DFT results

- YTiPt6 (space group P4/mmm), +1.12% shear strain between [110] and [001]: r2SCAN+SOC mean density of states in a window of roughly ±0.2 eV centred on E_F 0.496 states/eV per atom, strain energy per atom 0.675 meV/atom, τ_shear 1.207 GPa
- wurtzite-derived beryllium silicon nitride, -1.6% uniaxial strain along [010]: DFT (PBEsol) V/N 8.3 Å³/atom; vs lab value: unstrained BeSiN2 (Pna21): volume 8.36 Å³/atom (diffraction)
- La2Cu2O5 (space group Pbam), -2.4% biaxial strain in the (001) plane: hybrid DFT (HSE06) mean density of states in a window of roughly ±0.4 eV centred on E_F 0.173 states/eV per atom, direction-averaged in-plane stress σ_ip (positive for tension) -6.682 GPa
- tetragonal C1 Co1 Er1 (space group #131), +0.8% uniaxial strain along [100]: DFT (PBEsol) (remark: doubtful) mean density of states in a window of roughly ±0.2 eV centred on E_F 1.931 states/eV per atom, strain energy per atom 0.932 meV/atom
- wolframite-type magnesium wolframate: RS-DDH calculated band gap E_g 5.49 eV; vs lab value: band gap 4.95 eV (77 K, excitation threshold of thermally stimulated luminescence)
- C4H16Cl4FeN2 (space group P21/c), at 0.5 GPa: rVV10 largest local spin magnetic moment μ_spin 3.356 μ_B
- monoclinic Ir1 Ni2 Pt1 Sc2 (space group #15), +2.25% shear strain between [001] and [010]: PET-OMat-S (machine-learned potential) strain energy per atom 1.829 meV/atom, τ_shear 1.678 GPa
- orthorhombic aluminium antimonate (space group #63): SevenNet-l3i5 (machine-learned potential) heat of formation -1.84 eV per atom
- orthorhombic Ca1 Ge1 Ir1 Sn1 (space group #36), at 2 GPa: DFT (PBEsol) V/N 19.6 Å³/atom
- Cu2InBSe4 (space group Fmm2): PET-OMat-S (machine-learned potential) energy difference ΔE with respect to the I-4 ordered configuration -10.33 meV/atom
- trigonal Re3 Se2 Te4 (space group #156): SCAN mean density of states in a window of roughly ±0.2 eV centred on E_F 0.840 states/eV per atom
- rhombohedral As4 Ga4 In3 P3 (space group #160): PET-OMat-S (machine-learned potential) G_VRH 33.10 GPa, aggregate Young's modulus Y (VRH) 83.28 GPa, elastic stiffness coefficient c11 104.6 GPa, elastic stiffness coefficient c12 34.20 GPa, elastic stiffness coefficient c13 29.64 GPa, elastic stiffness coefficient c33 120.7 GPa
- orthorhombic Al4 Sb3 Se1 (space group #65), on the lattice of Sc4Sb3Se: WC mean density of states in a window of roughly ±0.2 eV centred on E_F 0.471 states/eV per atom
- stannous selenide, atomically thin sheet, +1.5% biaxial strain in its plane: DFT (r2SCAN) (remark: doubtful: it relaxed to a cell whose proportions differ from the given one's by over 8%) avg. in-plane σ_2D (tension > 0) 0.609 N/m
- pyrite palladium diselenide, +2% uniaxial strain along [010]: TM strain energy per atom 0.547 meV/atom, σ (uniaxial, tension positive) 0.468 GPa
- orthorhombic Pd1 Se1 Te1 (space group #31): PET-OMat-S (machine-learned potential) V/N 23.6 Å³/atom
- trigonal Br1 Rh1 S1 (space group #156): BEEF-vdW elastic stiffness coefficient c33 20.00 GPa, elastic stiffness coefficient c44 2.85 GPa, Voigt-Reuss-Hill Poisson ratio ν_VRH 0.286
- monoclinic Fe6 Pd1 Pt1 (space group #8): DFT (r2SCAN) (remark: doubtful: it relaxed to a cell whose proportions differ from the given one's by over 8%) heat of formation -0.08 eV per atom
- triclinic S8 Ta9 (space group #1): PET-OMat-S (machine-learned potential) G_VRH 71.18 GPa, aggregate Young's modulus Y (VRH) 179.7 GPa, Voigt-Reuss-Hill Poisson ratio ν_VRH 0.262, longitudinal sound velocity v_l (polycrystalline) 4.660 km/s, isotropic aggregate V_S 2.646 km/s, θ_D^el 333.5 K
- WC-type molybdenum monocarbide: MACE-MPA-0 (machine-learned potential) V/N 10.3 Å³/atom
- rhombohedral Be3 S5 Se2 Zn4 (space group #160), +4.5% shear strain between [1-100] and [0001]: hybrid DFT (HSE06) calculated smallest valence-to-conduction band gap at the same k-point 3.760 eV, strain energy per atom 4.080 meV/atom, τ_shear 1.606 GPa
- ZnSnSeTe (space group P3m1): rVV10 V/N 30.7 Å³/atom
- hexagonal Mn1 P1 Rh1 (space group #189): rMS-RPBEl net magnetization 1.07 Bohr magnetons per atom; vs lab value: saturation moment per atom 1.067 μB (single crystal, 2 K, SQUID magnetometry)
- alpha-cadmium diphosphide, +2% biaxial strain in the (100) plane, other dimensions held: DFT (PBEsol) effective mass of electrons 0.54 m_e